Calculations on Ca₂O₆TcTi (P2₁/c) with r²SCAN+U yield a volume of 11 Å³/atom. Calculations on La₂N₂Te₃Y₂ (C2/m) with r²SCANh yield a volume of 27 Å³/atom. Calculations on PrPdSn (P-62m) with DFT-PBE yield a volume of 24 Å³/atom. Experimentally, PrPdSn (Pnma) has a volume of 23.26 Å³/atom (diffraction). With r²SCANh, we obtain for HgO₄S (C2/c) a volume of 13 Å³/atom. In experiments on HgO4S (Pmn21), the volume is 12.59 Å³/atom (diffraction). With HSEsol, we obtain for Li4GeSe4 (I222) a volume of 22 Å³/atom. With DFT (r2SCAN), we obtain for Cl₄Cu₃ (P-43m) a volume of 21 Å³/atom. Calculations on Ba2AgP (Fm-3m) with HSEsol yield a volume of 30 Å³/atom. Calculations on KLaVO4 (P4/nmm) with DFT (r2SCAN) yield a volume of 14 Å³/atom. Calculations on BO₄Ta (Pmn2₁) with DFT (r2SCAN) yield a volume of 10 Å³/atom. As measured, BO4Ta (I41/amd) has a volume of 8.82 Å³/atom (diffraction). With DFT (r2SCAN), we obtain for Fe₃Li₈N₆ (P-4m2) a volume of 9 Å³/atom. Calculations on Al₆Tc (Cmcm) with DFT (r2SCAN) yield a volume of 16 Å³/atom. With DFT (r2SCAN), we obtain for Hf₂Pt₅Sc₂Zr (Cmcm) a volume of 19 Å³/atom. Calculations on Ac₂PtSi₃ (P6/mmm) with DFT (r2SCAN) yield a volume of 24 Å³/atom. Calculations on BeCrLi₄N₄ (I-4) (without spin polarization) with DFT (r2SCAN) yield a volume of 9 Å³/atom. Calculations on GdPd2Sn (Fm-3m) with DFT (r2SCAN) yield a volume of 20 Å³/atom. Calculations on Cs2PdF4 (P4/mmm) with r²SCAN+rVV10 yield a volume of 24 Å³/atom. With DFT (r2SCAN), we obtain for CLuNZr (P4/mmm) a volume of 13 Å³/atom. Calculations on Ra3(PO4)2 (R-3m) with DFT (r2SCAN) yield a volume of 16 Å³/atom. Calculations on Rb2MnV2O6Cl2 (Cm) with r²SCAN+U yield a volume of 19 Å³/atom. Calculations on Be₃C₂N₄O (P3m1) with DFT (r2SCAN) yield a volume of 8 Å³/atom. With r²SCAN+U, we obtain for Na2Co5O10 (C2/m) a volume of 11 Å³/atom. With r²SCAN+rVV10, we obtain for BaHf₂O₆Sr (Imm2) a volume of 14 Å³/atom. Calculations on FeKMnS₃ (C222₁) with DFT (r2SCAN) yield a volume of 26 Å³/atom. Calculations on BrFeS (Pmn2₁) with r²SCAN+rVV10 yield a volume of 25 Å³/atom. With r²SCAN+rVV10, we obtain for AuORb (I4/mmm) a volume of 23 Å³/atom. With r²SCAN+rVV10, we obtain for ilmenite-type Cl₃MgNa a volume of 22 Å³/atom. With hybrid DFT (HSE06), we obtain for O₄SiTi (F-43m) a volume of 20 Å³/atom. With r²SCAN+rVV10, we obtain for Be2As2O7 (Cm) a volume of 11 Å³/atom. With r²SCAN+rVV10, we obtain for LaOSeTl (P2₁/m) a volume of 24 Å³/atom. With DFT (r2SCAN), we obtain for AlSbO4 (P21212) a volume of 10 Å³/atom. Calculations on CrB-type NiZr with r²SCAN+rVV10 yield a volume of 16 Å³/atom. Measurements on it find a volume of 16.65 Å³/atom (diffraction). Calculations on Ba₃Cl₄Cs₂Ge (Cmmm) with HSEsol yield a volume of 32 Å³/atom.